Mg$_5$I$_2$O$_{12}$ [P1] was studied in r2SCAN + SOC, where its SOC-corrected r2SCAN band gap equals 3.32 eV.

C$_4$H$_{12}$AgNS$_5$ [Cc] was studied in r2SCAN + SOC, where its SOC-corrected r2SCAN band gap equals 1.99 eV.

Within r2SCAN + SOC, CaB$_2$S$_4$ [P2$_1$/c] is found to have a SOC-corrected r2SCAN band gap of 3.14 eV.

RhSbS3 [Pnma] was studied in r2SCAN + SOC, where its SOC-corrected r2SCAN band gap equals 0.75 eV.

Within r2SCAN + SOC, ordered Ba$_{0.5}$Sr$_{0.5}$O [P4/mmm] is found to have a SOC-corrected r2SCAN band gap of 2.51 eV.

CuGa5Se8 [P-42m] was studied in r2SCAN + SOC, where its SOC-corrected r2SCAN band gap equals 0.79 eV.

Within r2SCAN + SOC, C$_{14}$H$_{14}$F$_6$N$_2$O$_6$S$_2$ [P$\bar{1}$] is found to have a SOC-corrected r2SCAN band gap of 2.98 eV.

Cs$_3$Rb$_2$KF$_6$ [C2/m] was studied in r2SCAN + SOC, where its SOC-corrected r2SCAN band gap equals 6.32 eV.

Within r2SCAN + SOC, C14H9ClN2O2 [P21] is found to have a SOC-corrected r2SCAN band gap of 3.07 eV.

LiBaSbSe$_3$ [Pbam] was studied in r2SCAN + SOC, where its SOC-corrected r2SCAN band gap equals 1.70 eV.

C$_{11}$H$_{11}$N$_3$O$_6$S [Cc] was studied in r2SCAN + SOC, where its SOC-corrected r2SCAN band gap equals 1.97 eV.

When TaFeSb (F-43m) is measured, the band gap is 0.53 eV (room-temperature FTIR reflectance). half-Heusler TaFeSb was studied in r2SCAN + SOC, where its SOC-corrected r2SCAN band gap equals 1.04 eV.